Computed values

GGA-PBE gives MnFeNi2 [I-4m2] a lattice constant a of 3.553 Å, a lattice constant c of 7.484 Å, a density of 8.023 g/cm³, a mean distance to the nearest neighbour of 2.512 Å and a shortest distance between two atoms of 2.512 Å.
GGA-PBE predicts that diaspore-type ScHO2 has a lattice constant a of 10.36 Å, a lattice constant b of 3.233 Å and a lattice constant c of 4.807 Å.
r²SCAN gives a niobium-on-tantalum substitution in TaMoC2 [P-6m2] (25% Nb doping) a lattice constant a of 2.977 Å, a lattice constant c of 5.699 Å, a mean distance from the doped site to its 6 nearest neighbours of 2.275 Å and a change in volume per atom of 0.011 %.
GGA-PBEsol gives a silver-on-aluminum substitution in AlZn [P-6m2] (1 out of 18) a lattice constant a of 2.787 Å, a lattice constant c of 4.592 Å, a mean distance from the doped site to its 12 nearest neighbours of 2.807 Å and a change in volume per atom of -0.121 %.
GGA-PBE gives ordered Si0.5Sn0.5 [R3m] a lattice constant a of 4.273 Å and a lattice constant c of 52.91 Å.
r²SCAN predicts that rock-salt silver chloride [Fm-3m] has a lattice constant a of 5.541 Å, a density of 5.596 g/cm³, a mean distance to the nearest neighbour of 2.771 Å and a shortest distance between two atoms of 2.771 Å. In the lab, it shows a = 5.55 Å and a density of 5.56 g/cm³ (face centered cubic).
PBE+D3(BJ) gives a scandium-on-tungsten substitution in ordered W0.5Mo0.5O2 [P-6m2] (1 out of 4) a lattice constant a of 2.864 Å, a lattice constant c of 9.864 Å, a mean distance from the doped site to its 6 nearest neighbours of 2.111 Å and a change in volume per atom of 1.500 %.
GGA-PBE predicts that Cd5ZnSSe5 [Cm] has a lattice constant a of 22.36 Å, a lattice constant b of 4.291 Å, a lattice constant c of 7.448 Å and a β of the conventional cell of 109.4 °.
GGA-PBE gives Ru4Ge3C [R3] a lattice constant a of 7.070 Å and a lattice constant c of 7.709 Å.
r²SCAN gives an oxygen-on-fluorine substitution in wurtzite lithium fluoride (1 out of 18) a lattice constant a of 3.111 Å, a lattice constant c of 4.695 Å, a mean distance from the doped site to its 4 nearest neighbours of 1.942 Å and a change in volume per atom of 0.544 %.
GGA-PBEsol gives Zr substituting for Hf in Hf2Ti3N5 [C2/m] (25% Zr) a lattice constant a of 10.19 Å, a lattice constant b of 3.077 Å, a lattice constant c of 7.509 Å, a mean distance from the doped site to its 6 nearest neighbours of 2.220 Å and a change in volume per atom of 0.437 %.
GGA-PBE gives ordered Sc0.5In0.5N [C2/m] a lattice constant a of 16.88 Å, a lattice constant b of 3.259 Å and a lattice constant c of 5.647 Å.